Task: estimate the PBE result for 2H-SiC [P63mc].
Answer: density ρ 3.155 g/cm^3, average nearest-neighbor distance 1.896 Å, lattice parameter along the a axis 3.097 Å, length of lattice vector c 5.083 Å and minimum nearest-neighbour distance for Si 1.896 Å
In experiments on it, the density is 3.2 g/cm³ (2H wurtzite, single crystal, X-ray density, X-ray diffraction) and a = 3.081, c = 5.039 Å (α, wurtzite).

Q: What does PBE give for BeHg2Cd2Te5 [R3m]?
A: The density ρ is 6.239 g/cm^3, the average nearest-neighbor distance is 2.748 Å, the lattice parameter along the a axis is 4.563 Å, the length of lattice vector c is 56.37 Å and the average distance from the Cd site to its 4 nearest neighbors is 2.843 Å.

Task: estimate the PBE result for wurtzite InSb [P63mc].
Answer: density ρ 5.420 g/cm^3, average nearest-neighbor distance 2.864 Å, lattice parameter along the a axis 4.669 Å, length of lattice vector c 7.680 Å and average distance from the Sb site to its 4 nearest neighbors 2.866 Å
Measurements on InSb (F-43m) find a density of 5.775 g/cm³ (298 K). Measurements on InSb (P63mc) find a = 4.571, c = 7.522 Å (nanostructure, X-ray diffraction).

Task: estimate the r2SCAN result for monoclinic LuScTi2O7 [C2/c].
Answer: density ρ 4.701 g/cm^3, average nearest-neighbor distance 1.888 Å, lattice parameter along the a axis 11.21 Å, cell length b 9.090 Å, length of lattice vector c 6.486 Å and ∠(a, c) of the conventional cell 114.0 °

Task: estimate the PBE+D3(BJ) result for AuSbF2Br2 [P4mm].
Answer: density ρ 6.669 g/cm^3, average nearest-neighbor distance 2.512 Å, lattice parameter along the a axis 3.809 Å, length of lattice vector c 8.864 Å and average distance from the Au site to its 5 nearest neighbors 2.794 Å

Q: What does r2SCAN give for cubic RuBiO3 [Pm-3m]?
A: The density ρ is 9.632 g/cm^3, the average nearest-neighbor distance is 2.140 Å, the lattice parameter along the a axis is 3.952 Å and the average distance from the Ru site to its 6 nearest neighbors is 1.976 Å.

Q: What does r2SCAN give for trigonal HfZrMoN3 [P3m1]?
A: The density ρ is 10.04 g/cm^3, the average nearest-neighbor distance is 2.208 Å, the lattice parameter along the a axis is 3.197 Å, the length of lattice vector c is 7.614 Å and the average distance from the Mo site to its 6 nearest neighbors is 2.226 Å.

Q: What does PBE give for hexagonal Zn3B2Ge3C2 [P-6m2]?
A: The density ρ is 5.752 g/cm^3, the average nearest-neighbor distance is 2.105 Å, the lattice parameter along the a axis is 3.511 Å, the length of lattice vector c is 12.43 Å and the average distance from the Zn site to its first coordination shell is 2.898 Å.

Task: estimate the r2SCAN result for rhombohedral Mg4Cu3O7 [R-3m].
Answer: density ρ 5.122 g/cm^3, average nearest-neighbor distance 2.091 Å, lattice parameter along the a axis 2.973 Å, length of lattice vector c 50.79 Å and average distance from the Cu site to its 6 nearest neighbors 2.103 Å

Task: estimate the PBE result for Sr2HfZrO6 [P4/m].
Answer: density ρ 6.372 g/cm^3, average nearest-neighbor distance 2.200 Å, lattice parameter along the a axis 5.802 Å, length of lattice vector c 4.187 Å and average distance from the Zr site to its 6 nearest neighbors 2.102 Å

Task: estimate the PBEsol result for hexagonal Sc2AgSnN4 [P-6m2].
Answer: density ρ 5.662 g/cm^3, average nearest-neighbor distance 2.130 Å, lattice parameter along the a axis 3.661 Å, length of lattice vector c 9.411 Å and average distance from the Sn site to its 5 nearest neighbors 2.135 Å

Task: estimate the r2SCAN result for monoclinic W3TiSi5 [Cm].
Answer: density ρ 9.766 g/cm^3, average nearest-neighbor distance 2.615 Å, lattice parameter along the a axis 8.630 Å, cell length b 3.249 Å, length of lattice vector c 9.652 Å and ∠(a, c) of the conventional cell 111.6 °

Q: What does PBE give for cubic Ba2FeTaO6 (barium iron tantalate) [Fm-3m]?
A: The density ρ is 7.362 g/cm^3, the average nearest-neighbor distance is 2.196 Å, the lattice parameter along the a axis is 8.183 Å and the average distance from the Fe site to its 6 nearest neighbors is 2.078 Å.

Q: What does PBEsol give for tetragonal WNbC2 [P4/mmm]?
A: The density ρ is 11.78 g/cm^3, the average nearest-neighbor distance is 2.191 Å, the lattice parameter along the a axis is 3.110 Å, the length of lattice vector c is 4.383 Å and the average distance from the W site to its 6 nearest neighbors is 2.196 Å.

Q: What does PBE give for tetragonal ordered Zr0.5Ti0.5Se2 [P-4m2]?
A: The density ρ is 5.482 g/cm^3, the average nearest-neighbor distance is 2.642 Å, the lattice parameter along the a axis is 4.562 Å, the length of lattice vector c is 6.621 Å and the average distance from the Se site to its 2 nearest neighbors is 2.642 Å.

Q: What does PBE give for rhombohedral ZnPbPAs [R3m]?
A: The density ρ is 5.995 g/cm^3, the average nearest-neighbor distance is 2.514 Å, the lattice parameter along the a axis is 4.212 Å, the length of lattice vector c is 20.47 Å and the average distance from the Pb site to its 4 nearest neighbors is 2.706 Å.

Task: estimate the rVV10 result for hexagonal BP (boron phosphide) [P-6m2].
Answer: density ρ 2.082 g/cm^3, average nearest-neighbor distance 1.861 Å, lattice parameter along the a axis 3.224 Å, length of lattice vector c 7.404 Å and minimum nearest-neighbour distance for B 1.861 Å
When BP (sphalerite, F-43m) is measured, the density is 2.97 g/cm³ (theoretical (X-ray) density).

Q: What does LDA give for CaSrHf2O6 [Amm2]?
A: The density ρ is 7.211 g/cm^3, the average nearest-neighbor distance is 2.088 Å, the lattice parameter along the a axis is 8.075 Å, the cell length b is 5.691 Å, the length of lattice vector c is 5.820 Å and the average distance from the Ca site to its 12 nearest neighbors is 2.866 Å.

Task: estimate the PBE result for cubic Al3Ni [Pm-3m].
Answer: density ρ 4.071 g/cm^3, average nearest-neighbor distance 2.721 Å, lattice parameter along the a axis 3.847 Å and average distance from the Ni site to its 12 nearest neighbors 2.721 Å
In experiments on Al3Ni (Pnma), the density is 3.957 g/cm³ (X-ray).

Q: What does PBE give for NaScSTe [P21/m] (Pm order with 56% unlike pairs)?
A: The density ρ is 3.812 g/cm^3 and the average nearest-neighbor distance is 2.772 Å.

Q: What does PBEsol give for tetragonal KLaZrO4 [P4/nmm]?
A: The density ρ is 5.051 g/cm^3, the average nearest-neighbor distance is 2.162 Å, the lattice parameter along the a axis is 3.984 Å, the length of lattice vector c is 13.80 Å and the average distance from the Zr site to its 5 nearest neighbors is 2.033 Å.

Task: estimate the PBEsol result for cubic Cu7Ni [Fm-3m] ((001) biaxial strain, ε = -1.6%).
Answer: density ρ 9.440 g/cm^3, average nearest-neighbor distance 2.471 Å, minimum first-shell coordination distance d_min of Ni 2.471 Å, maximum first-shell Ni–neighbour separation r_max 2.518 Å and perpendicular strain ε⊥ along the (001) normal 2.155 %

Task: estimate the PBE result for rhombohedral YTlSSe [R3m].
Answer: density ρ 5.991 g/cm^3, average nearest-neighbor distance 2.919 Å, lattice parameter along the a axis 4.110 Å, length of lattice vector c 22.98 Å and average distance from the Y site to its 6 nearest neighbors 2.827 Å

Task: estimate the PBE result for tetragonal HfS2 (hafnium disulfide) [P42/nmc].
Answer: density ρ 6.568 g/cm^3, average nearest-neighbor distance 2.528 Å, lattice parameter along the a axis 4.374 Å, length of lattice vector c 6.412 Å and average distance from the S site to its 2 nearest neighbors 2.528 Å
Experiment gives HfS2 (hexagonal, P-3m1) a density of 6.03 g/cm³ (theoretical density).

Task: estimate the PBE result for monoclinic MgCd4S3Se2 [Cm].
Answer: density ρ 5.637 g/cm^3, average nearest-neighbor distance 2.697 Å, lattice parameter along the a axis 13.05 Å, cell length b 3.927 Å, length of lattice vector c 9.635 Å and ∠(a, c) of the conventional cell 119.7 °

Task: estimate the r2SCAN result for tetragonal CuO (cupric oxide) [P42/mnm].
Answer: density ρ 5.639 g/cm^3, average nearest-neighbor distance 1.901 Å, lattice parameter along the a axis 5.589 Å, length of lattice vector c 2.999 Å and average distance from the Cu site to its 4 nearest neighbors 1.935 Å
Experiment gives CuO (tenorite, C2/c) a density of 6.5 g/cm³ (mineral specific gravity).

Task: estimate the LDA result for tetragonal YTaO4 (yttrium tantalate) [P-4m2].
Answer: density ρ 8.504 g/cm^3, average nearest-neighbor distance 2.078 Å, lattice parameter along the a axis 3.519 Å, length of lattice vector c 5.265 Å and average distance from the Y site to its 4 nearest neighbors 2.151 Å
In experiments on YTaO4 (phase not stated), the density is 7.5 g/cm³ (Nb-activated phosphor).

Q: What does PBEsol give for SnIn [P4/mmm]?
A: The density ρ is 7.522 g/cm^3 and the average nearest-neighbor distance is 3.315 Å.

Task: estimate the PBEsol result for hexagonal Pb3BPO3 [P63/mmc].
Answer: density ρ 8.297 g/cm^3, average nearest-neighbor distance 2.033 Å, lattice parameter along the a axis 5.254 Å, length of lattice vector c 11.91 Å and average distance from the Pb site to its first coordination shell 2.594 Å

Q: What does rev-vdW-DF2 give for tetragonal Pb2AlTaO6 [P4/mmm]?
A: The density ρ is 9.652 g/cm^3, the average nearest-neighbor distance is 2.094 Å, the lattice parameter along the a axis is 3.967 Å, the length of lattice vector c is 7.855 Å and the average distance from the Al site to its 5 nearest neighbors is 1.963 Å.

Q: What does PBE+D3(BJ) give for tetragonal SbF4I [P4/nmm]?
A: The density ρ is 4.563 g/cm^3, the average nearest-neighbor distance is 2.138 Å, the lattice parameter along the a axis is 6.615 Å, the length of lattice vector c is 5.400 Å and the average distance from the Sb site to its 4 nearest neighbors is 1.902 Å.

Q: What does r2SCAN give for trigonal LiAlO2 (lithium aluminate) [P3m1]?
A: The density ρ is 2.781 g/cm^3, the average nearest-neighbor distance is 1.767 Å, the lattice parameter along the a axis is 3.044 Å, the length of lattice vector c is 4.904 Å and the average distance from the Li site to its 4 nearest neighbors is 1.901 Å.
Measurements on LiAlO2 (γ, P41212) find a density of 2.55 g/cm³.